Mo2Cs3HBr8 [Cm, #8] by r²SCAN+U+rVV10 => calculated Eg 3.11 eV
Pm2O3 [P-3m1, #164] by DFT-r2SCAN (remark: 4f levels left out) => calculated Eg 4.34 eV
PdMgH6 [Fm-3m, #225] by DFT-HSE06 => calculated Eg 2.29 eV
HfSe2O6 [P21/c, #14] by DFT-HSE06 => calculated Eg 5.39 eV
KSc2InTe4 [P2/m] by r²SCAN+rVV10 => calculated Eg 0.30 eV
orthorhombic TaLaO4 by r²SCANh => calculated Eg 4.77 eV
Eu2GaSi3 [P-3m1] by DFT-r2SCAN => calculated Eg 0.00 eV
GaInTl2Te4 [I-42m, #121] by DFT-HSE06 => calculated Eg 0.93 eV; vs experiment: GaInTl2Te4 (alloy, I4/mcm): band gap = 0.85 eV (thermal gap from resistivity and Hall carrier density)
Lu2YN2I3 [C2/m] by DFT-HSE06 => calculated Eg 2.22 eV
Mg2SrP2 [I4/mmm, #139] by LAK => calculated Eg 1.38 eV
TaCsCl6 [P63mc, #186] by HSEsol => calculated Eg 4.11 eV
FeLi2Cl5 [C2/c, #15] by r²SCAN+U => calculated Eg 2.18 eV
CsH4IF4 [I-42m, #121] by DFT-PBE => calculated Eg 4.71 eV
TlSnF3 [Cc] by DFT-HSE06 => calculated Eg 3.69 eV
BiLi2Rb [Fm-3m, #225] by r²SCAN+rVV10 => calculated Eg 1.15 eV
Hg3K [Pm-3m, #221] by DFT-r2SCAN => calculated Eg 0.00 eV; vs experiment: Hg3K (phase not stated): band gap = 0 eV (a metal, no gap)